Formula  Symmetry  Case  Theory  Remark  Result  experiment
gupeiite (Fe3Si)  -  Li_{Si} defect, site fraction 1/8  PBEsol+DMFT  -  long-time d-shell moment in the paramagnet (maximum over sites) 2.243 μ_B; max. instantaneous d moment 2.544 μ_B  -
RbMnVCl6  P312  -  SevenNet-l3i5 (machine-learned potential)  -  lowest ω_opt(Γ) (< 0 if imaginary) 61.26 1/cm  -
WTi5C4Si2  P3m1  Bi_{Si} defect (next to 6 Ti), site fraction 1/8  DFT (r2SCAN)  -  density of electronic states g(E) within roughly 0.4 eV on either side of the Fermi level 0.302 states/eV per atom  -
AgSn2As3  Cc  Al_{Sn} defect (site 2 of 2), site fraction 1/12  DFT (LDA)  doubtful: it includes the strain energy of another functional's geometry  substitution energy E_sub -0.66 eV  -
Pb6S4SeTe  Cm  Te_{S} (q = 0) defect (site 2 of 4), relative to the pure elements, supercell of 36 atoms  mBEEF  doubtful: it includes the strain energy of another functional's geometry  energy of formation 0.61 eV  -
Ca2SnTe3  P-3m1  -  PET-OMat-S (machine-learned potential)  -  volume 33.1 Å³/atom  -
LuAg4(100) slab  I4/m  9.9-Å-thick slab  DFT-PBEsol  -  calculated energy gap 0.00 eV  -
NbWMo  C2/m  (100) surface, 7.8 Å film  DFT-PBEsol  -  electron work function 4.06 eV  -
NiSbAs(010) slab  Pmn21  9.8-Å-thick slab  SCAN+rVV10  doubtful: it includes the strain energy of another functional's geometry  surface energy γ 1.30 J/m^2  -
Ru2Ni3Cu2(11-20) slab  R-3m  3.9-Å-thick slab  DFT (r2SCAN)  -  density of electronic states g(E) within roughly 0.2 eV on either side of the Fermi level 0.874 states/eV per atom; DOS spin polarization near EF -39.94 %; maximum atom-resolved spin moment 0.933 μ_B  -
Cs2Rb2K4Pd3PtTe8  P1  -  SCAN+rVV10  doubtful: it includes the strain energy of another functional's geometry  CsRbK2Pt2Te4–CsRbK2Pd2Te4 mixing energy (C2 endmembers as reference) 1.051 meV atom⁻¹  -
KBaVF6  P3m1  neutral F vacancy (site 2 of 2), 27-atom cell  DFT (r2SCAN)  -  mean outward relaxation of the nearest neighbours around the defect 0.093 angstrom; displacement d_max of the most displaced host atom 0.348 angstrom  -
ordered YSc1.5In0.5N3  P2/m  As_{N} defect (next to 4 Sc and 2 Y), site fraction 1/12  DFT (LDA)  doubtful: it includes the strain energy of another functional's geometry  substitution energy E_sub 4.01 eV  -
LiCaGaF6  P312  -  DFT (LDA)  -  calculated width of the largest electronic gap close to EF 6.418 eV; calculated electronic gap between occupied and empty levels 6.418 eV  -
Sc2Sn  P4/nmm  -  DFT (r2SCAN)  -  density of electronic states g(E) within roughly 0.4 eV on either side of the Fermi level 0.739 states/eV per atom  -
Y2Ge3(001) slab  Immm  12.5-Å-thick slab  optB88-vdW  doubtful: it includes the strain energy of another functional's geometry  surface energy γ 1.90 J/m^2  -
CrCo5  Cm  -  DFT (r2SCAN)  doubtful  calculated energy gap 0.00 eV  -
KNaLiLaI6  R3  -  optPBE-vdW  -  volume 41.8 Å³/atom  -
Ba3Pd2Ge4(110) slab  C2/m  11.9-Å-thick slab  hybrid DFT (HSE06)  -  density of electronic states g(E) within roughly 0.2 eV on either side of the Fermi level 0.497 states/eV per atom  -
Ta2Nb  I4/mmm  -  hybrid DFT (HSE06)  -  calculated energy gap 0.00 eV  -
ZrMoTe4  Cm  two-dimensional (2D) nanosheet, layer count 2  rev-vdW-DF2  doubtful: the average over energy may be far from the value at the Fermi level itself, and can even change the other way  density of electronic states g(E) within roughly 0.2 eV on either side of the Fermi level 0.664 states/eV per atom  -
α-CuP2O4H4  -  -  DFT (LDA)  -  maximum atom-resolved spin moment 0.000 μ_B  -
ordered W0.5Mo0.5(111) slab  Fd-3m  10.9-Å-thick slab  hybrid DFT (HSE06)  -  electron work function 4.15 eV  -
Rh2CoAl3(110) slab  P4/mmm  8.3-Å-thick slab  DFT (r2SCAN)  doubtful  surface energy γ 2.13 J/m^2  -
Mn2TiSe4(010) slab  Cm  5.2-Å-thick slab  hybrid DFT (HSE06)  doubtful: the cells may be in different spin or electronic states, so their differences needn't come from the stated change  maximum atom-resolved spin moment 4.470 μ_B  -
wurtzite-stannite Cu2ZnGeS4  Pmn21  Br_{S} defect (site 2 of 3), site fraction 1/16  DFT-PBEsol  -  substitution energy E_sub 1.09 eV  -
Mg3Y2Au2  Cmmm  -  rev-vdW-DF2  -  density of electronic states g(E) within roughly 0.4 eV on either side of the Fermi level 0.588 states/eV per atom  -
ordered W0.5Mo0.5S0.5Se1.5  P21/m  two-dimensional (2D) nanosheet, layer count 2  DFT (LDA)  -  E_vac − E_CBM 3.75 eV  -
Hf3AuCu2Zn3  P31m  -  DFT (r2SCAN)  -  density of electronic states g(E) within roughly 0.4 eV on either side of the Fermi level 0.536 states/eV per atom  -
Co4PtNiAl2  C2/m  v_{Co} (q = 0) defect (next to 4 Al, 4 Co, 3 Ni and 1 Pt), 32-atom simulation cell  DFT-PBEsol  -  density of electronic states g(E) within roughly 0.4 eV on either side of the Fermi level 1.096 states/eV per atom; DOS spin polarization near EF -52.41 %; total magnetic moment per cell 21.03 μ_B; maximum atom-resolved spin moment 1.406 μ_B  -
ordered Zr1.5Ti0.5CSn  P3m1  v_{Zr} (q = 0) defect (site 2 of 3), 32-atom simulation cell  DFT-PBEsol  -  density of electronic states g(E) within roughly 0.4 eV on either side of the Fermi level 0.358 states/eV per atom  -
Pt  I4/mmm  -  DFT (r2SCAN)  -  volume 15.5 Å³/atom  Pt (Fm-3m): volume 15.09 Å³/atom (diffraction)